{"formula": "WS2 (tungsten disulfide)", "case": "nanosheet", "xc": "Stillinger-Weber (force field)", "remark": "without LO-TO splitting", "top zone-centre optical mode [1/cm]": 486}
{"formula": "γ-copper(I) bromide", "case": "uniaxial [111] strain of +2%", "xc": "PBE+D3(BJ)", "min. optical phonon freq. at Γ (imag. as negative) [1/cm]": 147.3}
{"formula": "ZnSiO3 (zinc metasilicate)", "sg": "R32", "xc": "PBE", "conduction-band effective mass [m₀]": 0.32}
{"formula": "WHf2TiS5Se3", "sg": "Pm", "xc": "r2SCAN", "remark": "doubtful: it includes the strain energy of another functional's geometry", "ΔH_f [eV/atom]": -1.19}
{"formula": "MgSiNSb", "sg": "P3m1", "xc": "PBEsol", "ΔH_f [eV/atom]": -0.37}
{"formula": "vanadium dioxide(R)", "xc": "PBEsol", "remark": "doubtful", "mean atomic volume [Å3/atom]": 9.6, "expt.": "volume 9.77 Å³/atom (diffraction)"}
{"formula": "Ga4Te3S", "sg": "P3m1", "case": "(0001) in-plane biaxial strain of -3%", "xc": "PBE+D3(BJ)", "energy relative to the unstrained structure [meV/atom]": 15.69, "average of the two in-plane principal stresses (tension taken as positive) [GPa]": -3.071}
{"formula": "Ni4N (tetranickel nitride)", "sg": "P-43m", "xc": "MACE-MPA-0 (machine-learned potential)", "remark": "without LO-TO splitting", "top zone-centre optical mode [1/cm]": 632}
{"formula": "Hf2VWMn4", "sg": "R-3m", "xc": "PET-OMat-S (machine-learned potential)", "C44 [GPa]": 101.4, "isotropic Poisson ratio (VRH)": 0.326, "polycrystalline longitudinal elastic wave velocity v_l [km/s]": 4.949, "shear sound speed (polycrystalline) [km/s]": 2.516, "elastic Debye temperature θ_D [K]": 347.6}
{"formula": "Rb2CdHfSe4", "sg": "P-6m2", "case": "(0001) in-plane biaxial strain of +1.5%", "xc": "rev-vdW-DF2", "remark": "doubtful", "density of states within about 0.2 eV of the Fermi energy [states/eV per atom]": 0.548}
{"formula": "K2Cd3Ga3", "sg": "R3m", "xc": "PET-MAD-S 1.6 (machine-learned potential)", "ΔH_f [eV/atom]": 0.10}
{"formula": "Ti4Co7Ge6", "sg": "Im-3m", "case": "+2% uniaxial strain along [111]", "xc": "PET-MAD-S 1.6 (machine-learned potential)", "mean atomic volume [Å3/atom]": 13.0}
{"formula": "Zr7P4O8", "sg": "P-1", "xc": "r2SCAN", "conduction-band effective mass [m₀]": 1.15}
{"formula": "CdHgZnSe3", "sg": "Imm2", "xc": "PBEsol", "ΔH_f [eV/atom]": -0.46}
{"formula": "TiNbRu4Al2", "sg": "R-3m", "case": "(0001) in-plane biaxial strain of -0.5%", "xc": "PBE", "density of states within about 0.2 eV of the Fermi energy [states/eV per atom]": 0.560, "energy relative to the unstrained structure [meV/atom]": 0.832, "average of the two in-plane principal stresses (tension taken as positive) [GPa]": -1.920}
{"formula": "Sc2BiAlO6", "sg": "R3", "case": "uniaxially strained by +2% along [0001], zero transverse strain", "xc": "SevenNet-0 (machine-learned potential)", "energy relative to the unstrained structure [meV/atom]": 3.020, "uniaxial normal stress (compression negative) [GPa]": 3.924}
{"formula": "WCu", "sg": "P4/nmm", "case": "on the lattice of TiCu", "xc": "PBE", "density of states within about 0.2 eV of the Fermi energy [states/eV per atom]": 0.655, "Fermi velocity averaged over the Fermi surface [10⁵ m/s]": 3.604}
{"formula": "PbSrTi2O6", "sg": "P4mm", "case": "uniaxial [110] strain of +1.5%", "xc": "PBE", "mean atomic volume [Å3/atom]": 12.6}
{"formula": "PtSe2 (platinum diselenide)", "case": "nanosheet", "xc": "HSE06@PBE", "calculated smallest valence-to-conduction band gap at the same k-point [eV]": 2.122}
{"formula": "Ag2Cu2Al", "sg": "R3m", "case": "uniaxial [0001] strain of +2.4%", "xc": "rSCAN", "remark": "doubtful: the k-mesh, or the interpolation on it, may be too coarse", "density of states within about 0.2 eV of the Fermi energy [states/eV per atom]": 0.268}
{"formula": "Mn3Co3Pt2", "sg": "P4mm", "case": "-1% biaxial strain in the (001) plane", "xc": "PBEsol", "remark": "not the ground state", "total magnetic moment per atom [μB per atom]": 2.01}
{"formula": "Ti2ZrMoC4", "sg": "C2/m", "case": "+2.25% (001) biaxial strain, out-of-plane dimension fixed", "xc": "r2SCAN", "density of states within about 0.2 eV of the Fermi energy [states/eV per atom]": 0.344, "energy relative to the unstrained structure [meV/atom]": 21.54, "average of the two in-plane principal stresses (tension taken as positive) [GPa]": 13.49}
{"formula": "InGa3N2As2", "sg": "Pm", "case": "uniaxial [010] strain of +1%", "xc": "MACE-MPA-0 (machine-learned potential)", "mean atomic volume [Å3/atom]": 18.4}
{"formula": "SrAl4", "sg": "I4/mmm", "xc": "r2SCAN", "remark": "without LO-TO splitting", "top zone-centre optical mode [1/cm]": 370}